In3Sn (I4/mmm, tetragonal) by HISS => average DOS within approximately ±0.2 eV of the Fermi level 0.382 states/eV per atom, Fermi-surface average of v_F 15.36 10⁵ m/s
Pd2Al (Pnma, orthorhombic), Si_Al defect, 1-in-8 replacement by GGA-PBEsol => lattice parameter a 5.406 angstrom, b lattice parameter 4.037 angstrom, cell length c 7.750 angstrom, mean dopant–neighbour distance over the 10 closest atoms 2.610 angstrom, relative change in mean atomic volume -0.310 %
rhombohedral perovskite potassium metaniobate by HSE06 => ΔH_f -2.7 eV/atom [lab value: KNbO3 (orthorhombic perovskite, Amm2): formation enthalpy = -1336 kJ/mol, or -2.769 eV/atom (powder, 298 K, oxide melt solution calorimetry with thermochemical cycle)]
ScCo2NiC (P4/mmm, tetragonal), neutral C_Ni defect, supercell of 30 atoms by GGA-PBEsol => average DOS within approximately ±0.4 eV of the Fermi level 0.627 states/eV per atom
Ag5F3Br2(100) surface (C2/m, monoclinic), 5.1 Å slab by HSE06 => ionization potential 6.9 eV
V6Ge2P (P31m) by GGA-PBEsol => average DOS within approximately ±0.4 eV of the Fermi level 0.873 states/eV per atom
SrRu2Ge2 (Fddd), (010) surface, 7.8 Å film by r²SCAN => work function 4.1 eV
Ce2Br5 (P21/m), (001) surface, 13.4 Å film by MS1 => ionization potential 4.3 eV
SrYAuSe3 (P21/m), (010) surface, 6.1 Å film by r²SCAN => specific surface energy 0.8 J m-2
Ga7P2As2Sb3 (P1, triclinic), Zn_Ga defect (next to 4 Sb), 1-in-14 replacement by GGA-PBEsol => ΔE_sub 0.4 eV
ZrTiAg(110) surface (I4mm, tetragonal), 8.7 Å slab by HSE06 => average DOS within approximately ±0.2 eV of the Fermi level 1.034 states/eV per atom
Y2VO5 (C2/c, monoclinic), Ca_V defect, 1-in-4 replacement by HSE06 => calculated gap between the highest occupied and lowest unoccupied levels 2.292 eV, total spin moment per cell 1 μB, max. atomic spin moment m_s 0.933 μB
Fe6Co2PdPtNi6 (Fmm2) by GGA-PBEsol => average DOS within approximately ±0.4 eV of the Fermi level 0.931 states/eV per atom, DOS spin polarization near E_F -41.89 %, max. atomic spin moment m_s 2.818 μB, mixing enthalpy with respect to Pmm2 Fe3CoPtNi3 and Pmm2 Fe3CoPdNi3 -1.545 meV atom⁻¹
Ba2CdZnO2S2(11-20) surface (P3m1, trigonal), 8.2 Å slab by HSE06 => calculated smallest valence-to-conduction band gap at the same k-point 3.386 eV
Mg2Pb3GeSn2Se8 (C2/m, monoclinic) by GGA-PBEsol => volume per atom 25 A^3/atom
RbNaCdO2 (C2/c, monoclinic) by GGA-PBEsol => ΔH_f -1.2 eV/atom
EuIn2 (Imma) by r²SCAN => average DOS within approximately ±0.4 eV of the Fermi level 1.416 states/eV per atom, DOS spin polarization near E_F 81.50 %, max. atomic spin moment m_s 7.017 μB
ZrMoS2Te2 (Cm, monoclinic), free-standing 2D crystal, 2 ML by r²SCAN+D3(BJ) => cleavage energy 0.5 J m-2
AlB6N4P3 (R3m, rhombohedral), Ge_B defect (site 2 of 6), x_Ge = 5.56% by HSE06 => calculated gap between the highest occupied and lowest unoccupied levels 0.000 eV
BaNi4Au8 (I4/mmm, tetragonal), neutral Ni_Au defect (14-fold site), vs. pure elements, 26 atoms/cell by GGA-PBEsol (remark: doubtful: it relaxed to a cell whose proportions differ from the given one's by over 8%) => formation energy E_f 0.7 eV
tantalum monoarsenide (I41md, tetragonal), Ag_Ta defect, 1-in-18 replacement by HSE06 => calculated gap between the highest occupied and lowest unoccupied levels 0.000 eV
MgV2Se4 (C2/m, monoclinic) by GGA-PBEsol => ΔH_f -0.9 eV/atom
Ru2Co3Al5 (P4/mmm, tetragonal) by GGA-PBEsol => average DOS within approximately ±0.2 eV of the Fermi level 0.491 states/eV per atom
ZnAl (P4/mmm, tetragonal) by HSE06 => calculated band-gap energy 0.0 eV